Computed values

Within TM, a (100)-oriented slab of AuNiPdTi (slab thickness of about 8 Å) is found to have a calculated energy band gap of 0.00 eV.
ordered CsZn0.75Cd0.25As in No. 121 was studied in M06-2X, where its calculated energy band gap equals 2.98 eV.
Within HSE06, a (10-10)-oriented In3AuNi2Y3 surface in No. 189 (thickness t = 6.5 Å) is found to have a calculated energy band gap of 0.00 eV.
Within HSE06, the (001) surface of ScGa2AlO6 in C2/c (5.2 Å film) is found to have a calculated energy band gap of 4.40 eV.
Within r²SCAN, Ni2LaMgP2 in No. 164 is found to have a calculated energy band gap of 0.00 eV.
Within r²SCAN, In8P7N in No. 156 (remark: doubtful: the gap is so narrow that the bands may be crossed or inverted) is found to have a calculated energy band gap of 0.13 eV.
Within HSE12, Ni5Co in No. 123 is found to have a calculated energy band gap of 0.00 eV.
A (101) film of Sc3CuAl2 (about 12 Å thick ({310} on the underlying cubic axes), with In for the outermost Al) was studied in HSE06, where its calculated energy band gap equals 0.00 eV.
When BaSnO3 (cubic perovskite, Pm-3m) is measured, the band gap is 2.97 eV (single crystal, 300 K, STEM-EELS). BaSnO3 in R-3 was studied in HSE12, where its calculated energy band gap equals 4.94 eV.
Within HSE06, a (010)-oriented RbFr4Br5 surface in No. 71 (thickness t = 7.3 Å) is found to have a calculated energy band gap of 5.03 eV.
Within HSE06, a (010)-oriented HNiOCl surface in No. 160 (thickness t = 8.1 Å) is found to have a calculated energy band gap of 3.91 eV.
a (010)-oriented Sc6O5 surface in No. 12 (thickness t = 4.7 Å) was studied in HSE06, where its calculated energy band gap equals 0.00 eV.
Within GW (G0W0@r2SCAN), Al2InN3 in No. 9 is found to have a calculated energy band gap of 3.43 eV.
Within LDA, ordered W0.75Mo0.25STe in No. 8 is found to have a calculated energy band gap of 0.94 eV.
In experiments on Ag3AsS3 (R3c), the optical gap is 2.01 eV (with the transitions taken as indirect, at an unstated temperature, from a Tauc plot). Within HSE06, Ag3AsS3 in R3c is found to have a calculated energy band gap of 1.92 eV.
a (10-10)-oriented Hf3N surface in No. 167 (thickness t = 8.0 Å) was studied in HSE06, where its calculated energy band gap equals 0.00 eV.
CoAgRu in P2/m was studied in r²SCAN, where its calculated energy band gap equals 0.00 eV.
TiV2C2 in Immm was studied in HSE06, where its calculated energy band gap equals 0.00 eV.
Within PBEsol, the (11-20) surface of LaIrAs2 in R-3m (4.1 Å film) is found to have a calculated energy band gap of 0.00 eV.
a (010)-oriented SnCdAsSb surface in No. 9 (thickness t = 17.9 Å) was studied in PBEsol, where its calculated energy band gap equals 0.31 eV.
Au3Ag7 in C2/m was studied in r2SCAN+SOC, where its calculated energy band gap equals 0.00 eV.
a (10-11)-oriented AlB2 surface in No. 191 (thickness t = 14.2 Å) was studied in LDA, where its calculated energy band gap equals 0.00 eV.
Within HISS, ZnAgCr4Se8 in No. 216 is found to have a calculated energy band gap of 0.00 eV.
a (11-20)-oriented TaCaN2 surface in No. 166 (thickness t = 9.4 Å) was studied in HISS+SOC, where its calculated energy band gap equals 0.00 eV.